Calculated properties

When Hf5Zr5Pt6 in Amm2 is calculated with GGA-PBEsol, the heat of formation is -0.85 eV/atom.

We ran GGA-PBE on Zn2STe in R3m and found that its effective mass of electrons is 0.12 mₑ.

We ran r²SCAN on Cd4MgTe6Zn in Cm (+0.5% isotropic strain within the (001) plane) and found that its lattice parameter along the a axis is 15.24 angstrom, its lattice parameter b is 4.599 angstrom, its unit-cell parameter c is 12.87 angstrom, its calculated density is 5.315 g/cm^3, its nearest-neighbor distance averaged over all atoms is 2.772 angstrom and its shortest Zn–neighbor distance in the first coordination shell is 2.664 angstrom.

When spinel Y2CdS4 in Fd-3m (-1.5% biaxial strain in the (001) plane) is calculated with GGA-PBEsol, the V/N is 24.4 Å^3/atom.

We ran MACE-MPA-0 (machine-learned potential) on Sc2In2GaN5 in Cm (+3% shear strain between [100] and [010]) and found that its strain energy Es is 2.251 meV/atom and its shear stress component is 1.987 GPa.

When alpha-Sn in Fd-3m is calculated with r²SCAN (remark: doubtful), the electronic DOS in a window of about ±0.2 eV centered on the Fermi energy is 0.042 states/eV per atom.

We ran LDA on GeS4Sb2 in R3m (remark: doubtful: the gap is so narrow that the bands may be inverted) and found that its orientationally averaged effective hole mass (harmonic average) is 0.170 mₑ.

We ran mBJ on anatase (O2Ti) (+0.8% isotropic strain within the (100) plane) and found that its effective mass of electrons is 0.87 mₑ. In the lab, unstrained O2Ti (anatase, I41/amd) shows an electron mass of 1 m_e (smallest effective mass, slightly oxygen-deficient).

We ran PET-OMat-S (machine-learned potential) on CuPt-ordered InGaAs2 in R3m (+3.6% biaxial strain in the (0001) plane) and found that its lowest optical-branch frequency at the BZ center (negative for an imaginary mode) is 45.67 cm-1.

We ran PBE+D3 on CaP2Zn2 in P-3m1 (+1.5% isotropic strain within the (11-20) plane) and found that its V/N is 19.2 Å^3/atom. Measurements on unstrained CaP2Zn2 (P-3m1) find a volume of 19.31 Å³/atom (diffraction).

We ran r²SCAN on FeNi in Pm-3m and found that its electronic DOS in a window of about ±0.2 eV centered on the Fermi energy is 1.322 states/eV per atom, its average electron speed at the Fermi level is 3.123 10⁵ m/s, its near-EF spin polarization is -78.93 % and its highest spin moment of any atom is 3.103 Bohr magnetons. As measured, Fe0.5Ni0.5 (alloy, Fm-3m) has an ordered moment of 2.6 μB (for Fe, neutron diffraction and magnetometry).

We ran PET-MAD-S 1.6+D3(BJ) (machine-learned potential) on Al2As3Ga in P3m1 (-2.4% isotropic strain within the (0001) plane) and found that its lowest optical-branch frequency at the BZ center (negative for an imaginary mode) is 62.00 cm-1.

When W5Ge3Si7 in Fmm2 is calculated with PET-MAD-S 1.6 (machine-learned potential), the V/N is 13.8 Å^3/atom.

When B2GaN3 in C2/m is calculated with r2SCAN+rVV10, the calculated density is 3.540 g/cm^3, the nearest-neighbor distance averaged over all atoms is 1.493 angstrom, the lattice parameter along the a axis is 13.75 angstrom, the lattice parameter b is 2.673 angstrom, the unit-cell parameter c is 8.120 angstrom and the interaxial angle β in the conventional cell is 123.0 °.

When ordered Ge0.5Si0.5O2 in I-4 (+2% uniaxial deformation along [001]) is calculated with vdW-DF-cx, the calculated smallest direct gap is 4.821 eV.

We ran GGA-PBE on ordered Hf0.25Zr0.75Se2 in P1 (remark: doubtful: it includes the strain energy of another functional's geometry) and found that its heat of formation is -1.24 eV/atom.